TiWN in Cm, no. 8, -0.75% biaxial strain parallel to (001)
functional: PET-OMAD-S (machine-learned potential)
elastic strain energy: 1.408 meV atom⁻¹
mean in-plane stress (negative in compression): -2.623 GPa

Cu₂CN₂ in I4/mmm, no. 139, -2.25% biaxial strain parallel to (100)
functional: WC
volume per atom: 12 A^3/atom

ordered NiSi₀.₂₅Ge₀.₇₅ in Cm, no. 8, -1.6% strain applied along the [100] axis
functional: r²SCAN
density of states N(E) averaged over approximately E_F ± 0.2 eV: 0.350 states/eV per atom

RbBe₂BO₃F₂ in R32, no. 155
functional: GGA-PBE
crystallographic density D_x: 2.805 g/cm3
average nearest-neighbour interatomic distance: 1.624 angstrom
lattice constant a: 4.475 angstrom
unit cell dimension c: 20.52 angstrom
average Rb-site bond length (6 nearest neighbors): 2.892 angstrom
measured: a = 4.434, c = 19.758 Å (R32, single crystal, X-ray diffraction)

La₂ZnSiO₆ in P4/mmm, no. 123
functional: SevenNet-l3i5 (machine-learned potential)
compression modulus: 182 GPa

ordered ZnS₀.₅Se₀.₅ in P3m1, no. 156, 0.5 GPa
functional: Stillinger-Weber (force field)
volume per atom: 21 A^3/atom

Te₂MoO₉ in P-3m1, no. 164, 6 GPa
functional: GLLB-SC
calculated direct band gap: 2.645 eV

K3P in P63/mmc
functional: LDA
electron effective mass m*: 0.14 m₀

ordered Ba₀.₅Sr₀.₅ZrO₃ in Fm-3m, no. 225, 8 GPa
functional: vdW-DF
electron effective mass m*: 0.48 m₀

ordered Sr₀.₅Ca₀.₅O in Pnma, no. 62
functional: PET-OMat-S (machine-learned potential)
lowest zone-center optical phonon frequency (negative if imaginary): -37.37 cm⁻¹

WPO₄ in I4₁/a, no. 88
functional: GGA-PBEsol
volume per atom: 9 A^3/atom

ordered CdS₀.₂₅Se₀.₅Te₀.₂₅ in P3m1, no. 156
functional: PET-OMat-S (machine-learned potential)
remark: without LO-TO splitting
maximum zone-center phonon frequency (no LO-TO splitting): 257 cm⁻¹

niobium diselenide (NbSe₂), two-dimensional crystal, uniaxially strained in-plane by +1%, normal to a shortest lattice vector
functional: GFN1-xTB (tight binding)
lowest zone-center optical phonon frequency (negative if imaginary): 103.1 cm⁻¹

magnesium stannide (Mg₂Sn) in Fm-3m, no. 225, using the Mg₂Pb cell parameters
functional: PET-OMat-S (machine-learned potential)
lowest zone-center optical phonon frequency (negative if imaginary): 160.1 cm⁻¹

HfSnSi₂O₈ in I-4m2, no. 119, -1% biaxial strain parallel to (001)
functional: GGA-PBEsol
calculated direct band gap: 2.995 eV

Na5MnO5 in C2/c, no spin
functional: GGA-PBE
remark: doubtful: it includes the strain energy of another functional's geometry
E − E_FM (FM-initialized reference): 882.1 meV per Mn atom

TiHfCN in P4/mmm, no. 123, -1.6% strain applied along the [001] axis
functional: GGA-PBEsol
volume per atom: 11 A^3/atom

SnSi₂O₆ in C2, no. 5
functional: GGA-PBE
lattice constant a: 9.356 angstrom
cell length b: 4.960 angstrom
unit cell dimension c: 5.762 angstrom
crystallographic density D_x: 3.365 g/cm3
average nearest-neighbour interatomic distance: 1.676 angstrom
lattice angle β of the conventional cell: 90.65 °

ordered Ba₀.₅Sr₀.₅VO₃ in P-6m2, no. 187, collinear AFM, moments changing sign from one (0001) plane to the next
functional: GGA-PBEsol
remark: doubtful: the cell may not be fully relaxed
volume per atom: 13 A^3/atom

ScAlO3 in C2/m
functional: rigid-ion Morse (force field)
volume per atom: 11 A^3/atom
measured: ScAlO3 (Pnma): volume 9.30 Å³/atom (293 K, diffraction)

ScGaAlN₃ in I4mm, no. 107
functional: GGA-PBEsol
remark: doubtful
electron effective mass m*: 0.24 m₀

ordered Hf₀.₅Zr₀.₅C in R-3m, no. 166, -2.4% biaxial strain parallel to (0001)
functional: GGA-PBEsol
lattice constant a: 3.201 angstrom
unit cell dimension c: 16.29 angstrom
crystallographic density D_x: 10.12 g/cm3
average nearest-neighbour interatomic distance: 2.287 angstrom
shortest Hf–X distance (X in the first shell): 2.281 angstrom
maximum distance from Hf to its first-shell neighbors: 2.281 angstrom

HfNb2N3 in P2/m, at 10 GPa
functional: GGA-PBEsol
density of states N(E) averaged over approximately E_F ± 0.4 eV: 0.390 states/eV per atom

Li₄Ti₃Mn₅O₁₆ in Cm, no. 8
functional: PBE+U
magnetic moment: 0.7 μB/atom

NaLi₂Sb in Fm-3m, no. 225
functional: GGA-PBEsol
lowest zone-center optical phonon frequency (negative if imaginary): 142.7 cm⁻¹

scandium tantalate (ScTaO₄) in P-4m2, no. 115
functional: LAK
remark: doubtful: it includes the strain energy of another functional's geometry
E_form: -3.4 eV atom⁻¹

CdHgSnTe₄ in I-4, no. 82
functional: GGA-PBEsol
lattice constant a: 6.202 angstrom
unit cell dimension c: 12.20 angstrom
crystallographic density D_x: 6.670 g/cm3
average nearest-neighbour interatomic distance: 2.800 angstrom

Fe₉PtNi₂ in P4/mmm, no. 123
functional: GGA-PBE
magnetic moment: 2.2 μB/atom

ordered InP₀.₈₇₅As₀.₁₂₅ in R3, no. 146, -3.6% strain applied along the [0001] axis
functional: GFN1-xTB (tight binding)
volume per atom: 24 A^3/atom

Hf₅SiN₈ in F-43m, no. 216
functional: GGA-PBE
remark: without LO-TO splitting
maximum zone-center phonon frequency (no LO-TO splitting): 822 cm⁻¹

Mo4Se5Te3 in Pm, -1% biaxial strain in the (001) plane
functional: HSE
calculated E_gap: 1.1 eV

ordered Sc₀.₄In₀.₂Al₀.₄N in R3m, no. 160
functional: LDA
calculated direct band gap: 1.583 eV